formula, symmetry, system, functional, remark, result, measured
ZrTaNb2, "Fm-3m, cubic", -, HSE06, -, density of states within about 0.2 eV of the Fermi level 1.281 states/eV per atom; mean Fermi velocity 5.504 10⁵ m/s, -
Al4P2AsSb, "P3m1, trigonal", -, HSE06, -, theoretical band gap 1.09 eV, -
Ga4PAsSb2, "Pmm2, orthorhombic", -, r²SCAN, -, lowest optical phonon at the zone centre (negative if imaginary) 52.95 cm⁻¹, -
m-LaNbO4, -, biaxially strained by -2.4% in the (001) plane, PET-OMAD-S (machine-learned potential), -, volume 13.6 Å³/atom, unstrained LaNbO4 (C2/c): volume 13.95 Å³/atom (diffraction)
AgAlS2, "R-3m, rhombohedral", -, PBEsol, -, energy relative to the I-42d structure 17.11 meV/atom, -
NaRhS2, "P-3m1, trigonal", uniaxial [11-20] strain of +2%, r²SCAN+D3(BJ)-ATM, without LO-TO splitting, top optical phonon 327 cm-1, -
Ti3Ir2ZnGaAl2, Amm2, -, r²SCAN, -, energy of formation -0.68 eV/atom, -
In4N3P, "P3m1, trigonal", -, PET-OMat-S (machine-learned potential), without LO-TO splitting, top optical phonon 518 cm-1, -
PdSeO3, "P2_1/m, monoclinic", biaxially strained by -2.4% in the (001) plane, rVV10, -, "energy relative to the unstrained cell 1.278 meV/atom; mean in-plane stress, positive in tension -0.592 GPa", -
chalcopyrite-type ZnGeP2, -, -, HSE06, -, theoretical smallest direct gap 2.071 eV, "smallest direct gap 2.37 eV (chalcopyrite, 298 K)"
monoclinic Lu2O3, C2/m, -, PET-OMat-S (machine-learned potential), without LO-TO splitting, top optical phonon 627 cm-1, Lu2O3 (Ia-3): highest zone-centre phonon 612 cm⁻¹ (Raman)
HfV2Al4, "I4/mmm, tetragonal", -, PBEsol, -, lowest optical phonon at the zone centre (negative if imaginary) 103.3 cm⁻¹, -
A15 W3Si, -, -, PBEsol, -, volume 14.7 Å³/atom, -
In4Sb3Bi, "P-43m, cubic", -, r²SCAN, -, volume 36.1 Å³/atom, -
Cd4SnS5, I4/mmm, at 1 GPa, AM05, -, volume 20.4 Å³/atom, -
TaNb2Pt3, "P4/mmm, tetragonal", -, MACE-MPA-0 (machine-learned potential), -, bulk modulus 248 GPa, -
CdI2-type SnSe2, -, uniaxial [11-20] strain of +3%, HSE06+D3(BJ), -, volume 25.1 Å³/atom, unstrained SnSe2 (P-3m1): volume 25.74 Å³/atom (diffraction)
MgRuPdIn, "F-43m, cubic", -, PET-OMat-S (machine-learned potential), -, volume 16.4 Å³/atom, -
InBAl6N8, "P3m1, trigonal", -, PET-MAD-S 1.6 (machine-learned potential), -, shear modulus (Hill average) 76.51 GPa; Young's modulus (Hill average) 202.8 GPa; elastic constant C11 278.2 GPa; elastic constant C12 174.2 GPa; elastic constant C13 109.2 GPa; elastic constant C33 402.8 GPa, -
Ti5Cr, "Cmmm, orthorhombic", -, r²SCAN, -, energy of formation 0.08 eV/atom, -
LuAlSi2O7, "C2, monoclinic", -, AM05, -, mean electronic relative permittivity 3.259; long-wavelength refractive index (mean over directions) 1.805, -
CsInTe, "P3m1, trigonal", -, SevenNet-0 (machine-learned potential), -, bulk modulus 9 GPa, -
Pt8NiPd, "P4/m, tetragonal", -, HSEsol, -, net moment 0.54 μB/atom, -
Ba2SbCl, "R-3m, rhombohedral", -, PET-OMAD-S (machine-learned potential), -, bulk modulus 23 GPa, -
SrAg2Ga, R-3m, "+1.6% uniaxial strain along [1-100], other dimensions held", r²SCAN, -, mean distance to the nearest neighbour 2.829 Å; shortest distance from Ga to its first shell of neighbours 2.707 Å; longest distance from Ga to its first shell of neighbours 2.744 Å, -
Cs2Au2Se3S, Amm2, -, PET-OMat-S (machine-learned potential), -, energy of formation -0.62 eV/atom, -
TaVB4, P6/mmm, 1 + 1 superlattice, PBEsol, -, volume 8.4 Å³/atom, -
HfPd2Cu, "I4/mmm, tetragonal", -, r²SCAN, -, resistivity from phonons at 300 K (in the basal plane) 11.77 μΩ cm; resistivity from phonons at 300 K (along c) 8.707 μΩ cm; electron-phonon coupling constant λ 0.186; electrons' mean free path at 300 K 13.77 nm, -
CaLi2AlS4, I-42m, -, PBEsol+D3(BJ)+SOC, -, density of states within about 0.2 eV of the Fermi level 0.813 states/eV per atom, -
Rh2CuIn3, "Cmmm, orthorhombic", -, r²SCAN, without LO-TO splitting, top optical phonon 197 cm-1, -
TiRh4Zn2Mg, "P4/mmm, tetragonal", -, r²SCAN+D3(BJ), -, density of states within about 0.2 eV of the Fermi level 0.346 states/eV per atom, -
low-pressure Mg3BN3, -, biaxially strained by +0.5% in the (11-20) plane, r²SCAN, -, theoretical band gap 1.82 eV, -